| Formula | Symmetry | Method | Remark | Calculated band gap Eg [eV] | expt. |
|---|---|---|---|---|---|
| magnesium sulfide MgS | P42/mnm, #136 | DFT-HSE06 | - | 4.5 | - |
| AgBaLiSiTe4 | I-4, #82 | DFT-r2SCAN | - | 0.7 | - |
| hafnium zirconium nitride Hf2Zr3N4 | P-3m1, #164 | DFT-r2SCAN | - | 0.0 | - |
| samarium yttrium oxide SmY3O6 | Ia-3, #206 | DFT-HSE06 | 4f levels left out | 5.5 | - |
| Zn3BeSi2O8 | R3 | DFT-HSE06 | - | 5.4 | - |
| AlLuTeO6 | P312, #149 | DFT-HSE06 | - | 5.5 | - |
| KZnH2F | Pnma | DFT-HSE06 | - | 4.6 | - |
| silver nickel cobalt oxide AgNiCoO4 | Pmn21, #31 | HSEsol | - | 1.7 | - |
| aluminum tin oxide Al2SnO5 | C2/c, #15 | DFT-HSE06 | - | 5.2 | - |
| InSiPS | P63mc, #186 | TASK | - | 1.3 | - |
| BiSbS3 | Pnma | G0W0 with spin-orbit coupling | - | 1.4 | - |
| neodymium samarium gallium oxide Nd2SmGa5O12 | I41/acd, #142 | DFT-HSE06 | 4f levels left out | 5.0 | - |
| α-V2O5 | Pmmn | DFT-HSE06 | - | 3.3 | band gap 2.23 eV |
| lanthanum yttrium nitride LaYN2 | R-3m, #166 | DFT-HSE06 | - | 1.0 | - |
| Hg2Ag3AsI4 | I-4m2, #119 | DFT-HSE06 | - | 1.2 | - |
| CsLuSeO3Br2 | P21/c, #14 | DFT-HSE06 | - | 5.6 | - |
| cesium bismuth telluride Cs3BiTe3 | Pnma, #62 | DFT-HSE06 | - | 1.7 | - |
| AsTe2 | C2 | DFT-HSE06 | - | 0.5 | - |
| Ba2Te7O16 | P2 | DFT-HSE06 | - | 2.7 | - |
| NdCs2IO6 | Fm-3m, #225 | DFT-HSE06 | 4f levels left out | 3.9 | - |
| sodium thallium selenide NaTlSe | F-43m, #216 | DD-r2SCANH with spin-orbit coupling | - | 1.4 | - |
| NbCaO2N | Pmc21, #26 | G0W0 with spin-orbit coupling | - | 3.0 | NbCaO2N (alloy, Pnma): band gap 2.16 eV (diffuse reflectance) |
| magnesium zinc antimonide MgZnSb4 | F222, #22 | DFT-HSE06 | - | 0.9 | - |
| cesium potassium sulfide CsKS | F-43m, #216 | DFT-HSE06 | - | 3.8 | - |
| Ba2GaNbO6 | Fm-3m | DFT-HSE06 | - | 4.8 | - |
| TlGeTe2 | I4/mcm, #140 | r2SCAN+rVV10 | - | 0.0 | - |
| Cd2SbAs | P21/c, #14 | r2SCAN+rVV10 | - | 0.2 | - |
| niobium molybdenum oxide Nb2MoO8 | Cmm2, #35 | DFT-HSE06 | - | 2.9 | - |
| SnGeSeS | Pmn21, #31 | rev-vdW-DF2 | - | 0.8 | - |
| Tl3PbZrTe4I | P21/c | DFT-HSE06 | - | 0.9 | - |
| Tl2BaSnTe4 | I-42m | DFT-HSE06 | - | 0.8 | - |
| BiP | C2/m | DFT-PBEsol | - | 0.0 | - |